Calculated properties

When Ca5Te4Se in I-4m2 is calculated with HSEsol (remark: without LO-TO splitting), the highest Γ-point phonon frequency is 233 cm⁻¹.
We ran TASK on hexagonal GaP and found that its calculated band gap is 2.28 eV. When GaP (P63mc) is measured, the band gap is 2.19 eV (nanostructure, film, 10 K, photoluminescence excitation).
We ran r2SCAN meta-GGA on SnCdAg2Se2S2 in C2 and found that its formation energy is -0.43 eV atom⁻¹.
We ran the Bethe-Salpeter equation (on r2SCAN's bands) on CaAl12O19 in P63/mmc and found that its lowest singlet exciton binding energy from the Bethe–Salpeter equation is 0.454 eV and its splitting between the lowest singlet and the first non-dark singlet is 454 meV.